[rev-vdW-DF2] CsLiSe [P4/nmm]: hole mass (harmonic mean over directions) = 0.968 m_e, shear modulus (Hill average) = 13.19 GPa, Young's modulus (Hill average) = 32.92 GPa, elastic constant C11 = 40.96 GPa, elastic constant C12 = 11.27 GPa
[r2SCAN+D4] CaClNSr [No. 187]: lowest optical phonon at the zone centre (negative if imaginary) = 51.85 cm⁻¹, mean electronic relative permittivity = 4.303, long-wavelength refractive index (mean over directions) = 2.074, birefringence (extraordinary less ordinary index) = -0.093
[PBEsol] Au3In [No. 59], at 9 GPa (remark: without LO-TO splitting): highest zone-center phonon = 179 cm-1
[LDA] Ti2Sn [P63/mmc]: volume = 17.2 Å³/atom [lab value: volume = 17.81 Å³/atom (diffraction)]
[PBEsol] BeCd3SeTe3 [No. 8]: electron effective mass = 0.11 m_e
[r2SCAN] HfN2Ti2 [No. 71], at 2.5 GPa: volume = 12.2 Å³/atom
[PET-OMat-S+D3(BJ) (machine-learned potential)] Pb2S5SeZr [No. 156] (remark: without LO-TO splitting): highest zone-center phonon = 305 cm-1
[r2SCAN+rVV10] CoCu4Ni [No. 123]: formation energy = 0.07 eV/atom
[LDA] FeB-type LaSi [No. 62]: volume = 24.3 Å³/atom [lab value: volume = 25.16 Å³/atom (diffraction)]
[r2SCAN] stannite Cu2GeSe4Zn: formation energy = -0.43 eV/atom
[SCAN] Mg2PH [R-3m]: volume = 20.2 Å³/atom
[r2SCAN] HgMgS2 [No. 141], on the lattice of MgCdS2: mean distance to the nearest neighbour = 2.567 Å, mean distance from the Hg site to its 6 nearest neighbours = 2.723 Å